orthorhombic Rb2GeClBr3 in Immm, V_Br (q = 0) defect (6-fold site), 35-atom cell / DD-r2SCANH (remark: doubtful: a hybrid seldom loses a moment, so this one has probably kept a false state from its start) / computed widest gap near the Fermi level: 1.476 eV / computed gap between filled and empty levels: 0.000 eV / net spin moment of the cell: 0.000 μB / largest spin moment on one atom: 0.000 μB
monoclinic HfGe3O8 in C2/m, V_O (q = 0) defect (site 3 of 3), 36-atom cell / HSE12 / computed widest gap near the Fermi level: 3.352 eV / computed gap between filled and empty levels: 3.352 eV
K2TlInO4 in P2/m / DD-r2SCANH / computed widest gap near the Fermi level: 3.502 eV / computed gap between filled and empty levels: 3.502 eV
monoclinic indium gallium aluminum arsenide (InGaAl4As6) in Cm, V_As (q = 0) defect (site 1 of 6), 36-atom cell / r2SCAN+D3(BJ)-ATM / computed widest gap near the Fermi level: 0.567 eV / computed gap between filled and empty levels: 0.360 eV
Ta2WMoO11 in R3m / DSH / computed widest gap near the Fermi level: 5.548 eV / computed gap between filled and empty levels: 5.548 eV
rhombohedral cadmium zinc sulfide (CdZn6S7) in R3m, Bi_Zn defect (site 2 of 6), 1 in 18 / DFT-LDA / computed widest gap near the Fermi level: 1.238 eV / computed gap between filled and empty levels: 0.191 eV
monoclinic Al7N4P3 in Cm / OFR2 / computed widest gap near the Fermi level: 0.705 eV / computed gap between filled and empty levels: 0.705 eV
WMoS3Se in Cm, neutral Mo interstitial, 36-atom cell / DSH (remark: doubtful) / computed widest gap near the Fermi level: 0.520 eV
monoclinic Ga7P4As3 in Cm, As_P (q = 0) defect (site 2 of 4), 42-atom cell / TPSSh / computed widest gap near the Fermi level: 1.864 eV / computed gap between filled and empty levels: 1.864 eV
InAl5As6 in P-4m2 / DD-RSH-CAM / computed widest gap near the Fermi level: 2.167 eV / computed gap between filled and empty levels: 2.167 eV
monoclinic magnesium cadmium zinc telluride (Mg3CdZn2Te6) in Cm / DD-RSH-CAM / computed widest gap near the Fermi level: 2.642 eV / computed gap between filled and empty levels: 2.642 eV
monoclinic In2Ga2P3As in Pm / PBEsol+D3(BJ) / computed widest gap near the Fermi level: 0.385 eV / computed gap between filled and empty levels: 0.385 eV
rhombohedral Cu3NbSeTe3 in R3m / r2SCAN meta-GGA / computed widest gap near the Fermi level: 1.075 eV / computed gap between filled and empty levels: 1.075 eV
Hf3SSe2Te3, neutral Se-on-S antisite in a sheet, 36-atom cell / r2SCAN meta-GGA / computed widest gap near the Fermi level: 0.250 eV / computed gap between filled and empty levels: 0.250 eV
cubic lithium lutetium nickel germanide (LiLuNiGe) in F-43m, V_Li (q = 0) defect, 32-atom cell / HSE06 hybrid DFT / computed widest gap near the Fermi level: 0.516 eV / computed gap between filled and empty levels: 0.000 eV
LiNbO3-type lithium tantalate, Co_Ta defect, 1 in 8 / B1WC (remark: doubtful) / computed widest gap near the Fermi level: 1.535 eV / computed gap between filled and empty levels: 1.535 eV [experiment: undoped LiTaO3 (R3c): band gap = 4.7 eV]
monoclinic ZrS3 (zirconium trisulfide) in P21/m, Ag_Zr defect, 25% Ag / DFT-LDA (remark: doubtful) / computed widest gap near the Fermi level: 0.628 eV [experiment: undoped ZrS3 (ZrSe3 type, P21/m): optical gap = 2.2 eV (optical absorption)]
Ba2InO3Br in P4/nmm / DD-RSH-CAM / computed widest gap near the Fermi level: 4.584 eV / computed gap between filled and empty levels: 4.584 eV
ZrRuI6 in P31m / r2SCAN50 / computed widest gap near the Fermi level: 5.169 eV / computed gap between filled and empty levels: 5.169 eV
monoclinic PtBr2I2 in C2/m, Te_Br defect, 1 in 10 / TASK / computed widest gap near the Fermi level: 0.258 eV / computed gap between filled and empty levels: 0.258 eV
CdI2-type hafnium diselenide, Ga_Hf defect, 11.1% Ga / HSE06+D3(BJ) / computed widest gap near the Fermi level: 0.779 eV / computed gap between filled and empty levels: 0.000 eV [experiment: HfSe2 (P-3m1): band gap = 1.13 eV (n-type)]
AgAlO2 in P63/mmc / DFT (PBEsol) / computed widest gap near the Fermi level: 1.548 eV / computed gap between filled and empty levels: 1.548 eV [experiment: AgAlO2 (Pna21): band gap = 2.83 eV]
rhombohedral scandium indium aluminum nitride (Sc2InAlN4) in R3m / optB86b-vdW / computed widest gap near the Fermi level: 0.964 eV / computed gap between filled and empty levels: 0.964 eV
beta-germanium nitride, Sc_Ge defect, 1 in 12 / HISS / computed widest gap near the Fermi level: 2.934 eV / computed gap between filled and empty levels: 0.000 eV / net spin moment of the cell: 1 μB / largest spin moment on one atom: 0.303 μB